When Nb₄TaN₅ (space group #8) is calculated with PET-MAD-S 1.6 (machine-learned potential), the VRH shear modulus G is 203.6 GPa, the Hill Young's modulus E_H is 486.4 GPa, the isotropic Poisson ratio (VRH) is 0.194, the longitudinal sound speed in the polycrystalline material is 7.524 km/s, the polycrystalline shear wave velocity is 4.634 km/s and the Θ_D (elastic) is 686.5 K.
When TaLaSn₂O₆ (space group #148) is calculated with MACE-MPA-0+D3(BJ) (machine-learned potential), the VRH shear modulus G is 15.84 GPa, the Hill Young's modulus E_H is 44.55 GPa, the elastic tensor component C11 is 120.9 GPa, the elastic tensor component C12 is 109.4 GPa, the elastic tensor component C13 is 39.80 GPa and the elastic tensor component C33 is 113.4 GPa.
When NaHgP (space group P4/nmm) is calculated with MACE-MPA-0 (machine-learned potential), the VRH shear modulus G is 5.11 GPa, the Hill Young's modulus E_H is 14.70 GPa, the elastic tensor component C11 is 40.35 GPa, the elastic tensor component C12 is 37.95 GPa, the elastic tensor component C13 is 36.30 GPa and the elastic tensor component C33 is 62.05 GPa.
When Al₃PAs₂ (space group #119) is calculated with SevenNet-l3i5 (machine-learned potential), the VRH shear modulus G is 34.52 GPa, the Hill Young's modulus E_H is 89.76 GPa, the elastic tensor component C11 is 128.7 GPa, the elastic tensor component C12 is 35.31 GPa, the elastic tensor component C13 is 59.82 GPa and the elastic tensor component C33 is 105.8 GPa.
Experiment gives InSb (F-43m) a shear modulus of 22.1 GPa (isotropic average of measured elastic constants). Experiment gives InSb (zincblende, F-43m) a Young's modulus of 61.9 GPa (isotropic polycrystal average). When wurtzite InSb is calculated with DFT (PBEsol) (remark: doubtful), the VRH shear modulus G is 19.31 GPa, the Hill Young's modulus E_H is 50.54 GPa, the elastic tensor component C11 is 71.15 GPa, the elastic tensor component C12 is 35.97 GPa, the elastic tensor component C13 is 23.69 GPa and the elastic tensor component C33 is 87.68 GPa.
When CoMnVTi (space group #99) is calculated with PET-OMat-S (machine-learned potential), the VRH shear modulus G is 78.30 GPa, the Hill Young's modulus E_H is 205.9 GPa, the elastic tensor component C11 is 316.6 GPa, the elastic tensor component C12 is 122.5 GPa, the elastic tensor component C13 is 124.7 GPa and the elastic tensor component C33 is 291.5 GPa.
When Hg₃Se₂Te (space group #156) is calculated with Stillinger-Weber (force field), the VRH shear modulus G is 16.50 GPa, the Hill Young's modulus E_H is 44.37 GPa, the elastic tensor component C11 is 70.58 GPa, the elastic tensor component C12 is 36.43 GPa, the elastic tensor component C13 is 34.40 GPa and the elastic tensor component C33 is 75.53 GPa.
As measured, GaSb (F-43m) has a shear modulus of 34.2 GPa (isotropic average of measured elastic constants), a Young's modulus of 85 GPa (polycrystal, 298 K), a C11 of 88.39 GPa (single crystal, 298 K), a C12 of 40.4 GPa (cubic, 298 K), a C44 of 43.16 GPa (single crystal, 298 K) and a Poisson's ratio of 0.3 (sphalerite). When zinc-blende GaSb (space group #216) is calculated with PET-OMAD-S (machine-learned potential), the VRH shear modulus G is 26.07 GPa, the Hill Young's modulus E_H is 66.22 GPa, the elastic tensor component C11 is 70.71 GPa, the elastic tensor component C12 is 36.60 GPa, the elastic tensor component C44 is 34.65 GPa and the isotropic Poisson ratio (VRH) is 0.270.
We ran PET-OMat-S (machine-learned potential) on Al₄RhIr₃ (space group #229) and found that its VRH shear modulus G is 100.3 GPa, its Hill Young's modulus E_H is 261.0 GPa, its elastic tensor component C11 is 318.9 GPa, its elastic tensor component C12 is 168.3 GPa, its elastic tensor component C44 is 121.6 GPa and its isotropic Poisson ratio (VRH) is 0.301.
When Mg3SSeTe (space group P3m1) is calculated with SevenNet-0 (machine-learned potential), the VRH shear modulus G is 17.75 GPa, the Hill Young's modulus E_H is 46.84 GPa, the elastic tensor component C11 is 73.62 GPa, the elastic tensor component C12 is 32.26 GPa, the elastic tensor component C13 is 26.14 GPa and the elastic tensor component C33 is 73.31 GPa.
When PbYPS (space group #123) is calculated with DFT (PBE), the VRH shear modulus G is 41.33 GPa, the Hill Young's modulus E_H is 103.5 GPa, the elastic tensor component C11 is 130.3 GPa, the elastic tensor component C12 is 63.88 GPa, the elastic tensor component C13 is 21.04 GPa and the elastic tensor component C33 is 154.2 GPa.
In the lab, Si (Fd-3m) shows a shear modulus of 66.2 GPa, a Young's modulus of 165 GPa (single crystal, whisker), a Poisson's ratio of 0.27 (single crystal, in (100) plane), a longitudinal speed of sound of 8430 m/s and a transverse speed of sound of 5.41 km/s. In the lab, Si (amorphous) shows a Knoop hardness of 1183 kgf/mm². When Si (space group Ia-3) is calculated with DFT (PBEsol) (remark: doubtful), the VRH shear modulus G is 61.25 GPa, the Hill Young's modulus E_H is 150.4 GPa, the isotropic Poisson ratio (VRH) is 0.228, the estimated Vickers hardness (empirical correlation) is 9.248 GPa, the longitudinal sound speed in the polycrystalline material is 8.181 km/s and the polycrystalline shear wave velocity is 4.857 km/s.
When ReSTe (space group #216) is calculated with PET-OMat-S (machine-learned potential), the VRH shear modulus G is 42.44 GPa, the Hill Young's modulus E_H is 106.5 GPa, the elastic tensor component C11 is 115.8 GPa, the elastic tensor component C12 is 50.41 GPa, the elastic tensor component C44 is 50.54 GPa and the isotropic Poisson ratio (VRH) is 0.254.
When W3ReFe8 (space group P3m1) is calculated with SevenNet-0 (machine-learned potential), the VRH shear modulus G is 79.60 GPa, the Hill Young's modulus E_H is 216.6 GPa, the elastic tensor component C11 is 397.9 GPa, the elastic tensor component C12 is 207.5 GPa, the elastic tensor component C13 is 178.0 GPa and the elastic tensor component C33 is 407.4 GPa.
When Co₃Nb₃GeSi₂ (space group #174) is calculated with MACE-MPA-0 (machine-learned potential), the VRH shear modulus G is 93.90 GPa, the Hill Young's modulus E_H is 244.7 GPa, the elastic tensor component C11 is 292.4 GPa, the elastic tensor component C12 is 139.4 GPa, the elastic tensor component C13 is 176.4 GPa and the elastic tensor component C33 is 298.0 GPa.
We ran MACE-MPA-0 (machine-learned potential) on TiAlO3 (space group R3c) and found that its VRH shear modulus G is 81.17 GPa, its Hill Young's modulus E_H is 214.1 GPa, its elastic tensor component C11 is 355.0 GPa, its elastic tensor component C12 is 187.1 GPa, its elastic tensor component C13 is 118.8 GPa and its elastic tensor component C33 is 260.8 GPa.
When ZnCaO₂ (space group #12) is calculated with MACE-MPA-0 (machine-learned potential), the VRH shear modulus G is 52.26 GPa, the Hill Young's modulus E_H is 135.5 GPa, the isotropic Poisson ratio (VRH) is 0.296, the longitudinal sound speed in the polycrystalline material is 6.228 km/s, the polycrystalline shear wave velocity is 3.349 km/s and the Θ_D (elastic) is 483.0 K.
We ran PET-OMat-S (machine-learned potential) on NaCl-type SmO and found that its VRH shear modulus G is 80.23 GPa, its Hill Young's modulus E_H is 203.3 GPa, its elastic tensor component C11 is 302.3 GPa, its elastic tensor component C12 is 67.23 GPa and its elastic tensor component C44 is 61.86 GPa.
We ran SevenNet-0 (machine-learned potential) on SnCuNa (space group #194) (remark: doubtful: it relaxed to a cell whose proportions differ from the given one's by over 8%) and found that its VRH shear modulus G is 18.08 GPa, its Hill Young's modulus E_H is 49.35 GPa, its elastic tensor component C11 is 92.62 GPa, its elastic tensor component C12 is 54.29 GPa, its elastic tensor component C13 is 43.82 GPa and its elastic tensor component C33 is 81.36 GPa.
We ran MACE-MPA-0+D3(BJ) (machine-learned potential) on Ti₂N₂O (space group #36) and found that its VRH shear modulus G is 23.38 GPa, its Hill Young's modulus E_H is 55.79 GPa, its isotropic Poisson ratio (VRH) is 0.193, its longitudinal sound speed in the polycrystalline material is 4.602 km/s, its polycrystalline shear wave velocity is 2.838 km/s and its Θ_D (elastic) is 370.0 K.
We ran PET-MAD-S 1.6+D3(BJ) (machine-learned potential) on Al₂SeS (space group #187) and found that its VRH shear modulus G is 14.25 GPa, its Hill Young's modulus E_H is 35.93 GPa, its elastic tensor component C11 is 108.9 GPa, its elastic tensor component C12 is 32.78 GPa, its elastic tensor component C13 is 7.39 GPa and its elastic tensor component C33 is 14.46 GPa.
We ran PET-OMat-S (machine-learned potential) on Al₁₂MoWTi₂ (space group #123) and found that its VRH shear modulus G is 79.10 GPa, its Hill Young's modulus E_H is 194.4 GPa, its elastic tensor component C11 is 183.1 GPa, its elastic tensor component C12 is 109.7 GPa, its elastic tensor component C13 is 61.10 GPa and its elastic tensor component C33 is 245.3 GPa.
When Sn₂SSe (space group #166) is calculated with DFT (PBE), the VRH shear modulus G is 29.93 GPa, the Hill Young's modulus E_H is 75.09 GPa, the elastic tensor component C11 is 88.93 GPa, the elastic tensor component C12 is 26.57 GPa, the elastic tensor component C13 is 37.97 GPa and the elastic tensor component C33 is 75.86 GPa.
When Zr₂N₂O (space group #139) is calculated with MACE-MPA-0 (machine-learned potential), the VRH shear modulus G is 19.42 GPa, the Hill Young's modulus E_H is 55.51 GPa, the highest Gamma-point phonon wavenumber of the calculated cell is 735.6 cm^-1, the isotropic Poisson ratio (VRH) is 0.429, the longitudinal sound speed in the polycrystalline material is 6.173 km/s and the polycrystalline shear wave velocity is 2.172 km/s.